{"compound": "Hg₃Zn₂Se₅", "space_group": "Cm, No. 8", "system": "+3% axial strain in the [100] direction", "method": "PET-MAD-S 1.6 (machine-learned potential)", "energy difference ΔE with respect to the unstrained lattice [meV/atom]": 5.513, "uniaxial tensile stress (negative in compression) [GPa]": 2.115}
{"compound": "CoPtBr₆", "space_group": "C2/m, No. 12", "system": "↑↓↑↓ spin stacking of (110) planes", "method": "B1WC", "computed E_gap [eV]": 2.2}
{"compound": "Sr₂SH₂", "space_group": "I4/mmm, No. 139", "method": "r²SCAN", "volume [Å³ per atom]": 19}
{"compound": "B₂Br₃I₃", "space_group": "P-6, No. 174", "system": "under 3 GPa", "method": "DD-RSH-CAM", "computed direct band gap [eV]": 4.047}
{"compound": "PbCd2STe2", "space_group": "Imm2", "system": "+0.5% biaxial strain in the (001) plane", "method": "DD-PBE0", "computed E_gap [eV]": 1.6}
{"compound": "C2H8Cl2N4Se2Zn", "space_group": "P-1", "method": "rVV10", "volume [Å³ per atom]": 14}
{"compound": "delta-GaSe", "space_group": "P63mc", "method": "CHGNet 0.3.0+D3(BJ) (machine-learned potential)", "volume [Å³ per atom]": 24, "lab value": "volume 24.41 Å³/atom (diffraction)"}
{"compound": "orthorhombic-I ZrO2", "space_group": "Pbca", "system": "+1.5% shear strain between [010] and [001]", "method": "r²SCAN", "avg. NN distance rNN [angstrom]": 2.087, "distance from zirconium to the closest atom in its first coordination shell [angstrom]": 2.047, "first-shell Zr bond distance (max.) [angstrom]": 2.242}
{"compound": "LaAu₂ZnIn", "space_group": "P4/nmm, No. 129", "method": "r²SCAN", "volume [Å³ per atom]": 23}
{"compound": "Zr₄C₂SbS", "space_group": "P-6m2, No. 187", "method": "SevenNet-l3i5 (machine-learned potential)", "K0 [GPa]": 147}
{"compound": "InGa₅P₂Sb₄", "space_group": "P3m1, No. 156", "system": "(0001)-plane biaxial strain: +0.75%", "method": "r²SCAN", "cell length a [angstrom]": 4.244, "cell parameter along the c axis [angstrom]": 20.93, "ρ [g/cc]": 5.150, "avg. NN distance rNN [angstrom]": 2.547, "distance from phosphorus to the closest atom in its first coordination shell [angstrom]": 2.375, "first-shell P bond distance (max.) [angstrom]": 2.544}
{"compound": "VMo₂C₂", "space_group": "R-3m, No. 166", "method": "r2SCAN+rVV10", "electronic density of states near the Fermi level (within about 0.2 eV) [states/eV per atom]": 0.521}
{"compound": "LaRhP", "space_group": "P6₃/mmc, No. 194", "method": "PBEsol", "volume [Å³ per atom]": 20}
{"compound": "anticotunnite dimagnesium silicide", "system": "+1.6% strain along the [001] axis, no transverse cell relaxation", "method": "BEEF-vdW", "computed E_gap [eV]": 0.0, "lab value": "unstrained Mg2Si (Fm-3m): band gap 0.77 eV (extrapolated to 0 K)"}
{"compound": "Mg₃Zn₄Si₂", "space_group": "P-62m, No. 189", "method": "r2SCAN+SOC", "electronic density of states near the Fermi level (within about 0.2 eV) [states/eV per atom]": 0.344}
{"compound": "Rb₂UBr₆", "space_group": "Fm-3m, No. 225", "method": "rVV10+U", "remark": "doubtful", "electronic density of states near the Fermi level (within about 0.2 eV) [states/eV per atom]": 0.917, "degree of spin polarisation around EF [%]": 100}
{"compound": "chalcopyrite lithium gallium diselenide", "system": "in the unit cell of LiAlSe₂", "method": "HSE12", "computed E_gap [eV]": 3.5, "lab value": "unstrained LiGaSe2 (I-42d): band gap 3.4 eV (powder, optical band gap)"}
{"compound": "KMgBi", "space_group": "P4/nmm, No. 129", "method": "HSE06@PBE", "computed direct band gap [eV]": 1.067, "lab value": "band gap 0.02 eV (single crystal, 5.2 K, scanning tunnelling spectroscopy)"}
{"compound": "ZrCu2Sn", "space_group": "P63/mmc", "method": "HSE06", "electronic density of states near the Fermi level (within about 0.2 eV) [states/eV per atom]": 0.134}
{"compound": "BaSr₂FeO₅", "space_group": "Immm, No. 71", "system": "NSP calculation", "method": "PBEsol", "electronic density of states near the Fermi level (within about 0.2 eV) [states/eV per atom]": 0.756, "total energy with respect to the ferromagnetically initialised solution [meV per Fe atom]": 574.2}
{"compound": "SnSi₅C₂", "space_group": "Pmm2, No. 25", "system": "strained +1.8% in shear between [010] and [100]", "method": "r²SCAN", "avg. NN distance rNN [angstrom]": 2.034, "distance from carbon to the closest atom in its first coordination shell [angstrom]": 1.612, "first-shell C bond distance (max.) [angstrom]": 1.612}
{"compound": "C₆H₁₄N₄O₄S₂", "space_group": "P-1, No. 2", "system": "under 2 GPa", "method": "PBE0-1/3", "computed direct band gap [eV]": 5.107}
{"compound": "double perovskite strontium aluminum tantalate", "space_group": "Fm-3m, No. 225", "method": "r²SCAN", "median photon energy hν for optical transitions [eV]": 9.747}
{"compound": "BeCdZnSe₃", "space_group": "Imm2, No. 44", "system": "-3.6% strain along the [010] axis, no transverse cell relaxation", "method": "LDA", "computed E_gap [eV]": 1.3}